First-principles data

NiAs-type TiS / GGA-PBE / volume 15 Å3/atom [experiment: volume = 15.18 Å³/atom (diffraction)]